Formula  Symmetry  Method  Result  experiment
Ba<sub>3</sub>Al<sub>3</sub>N<sub>5</sub>  P-1  r²SCAN  calculated min. direct gap 2.23 eV  -
ZnInGaO<sub>4</sub>  P2<sub>1</sub>/m  HSE  calculated min. direct gap 3.22 eV; calculated electronic band gap E<sub>g</sub> with SOC included 2.83 eV  ZnInGaO4 (R-3m): band gap 3.5 eV (single crystal), band gap 3.27 eV (powder, optical gap)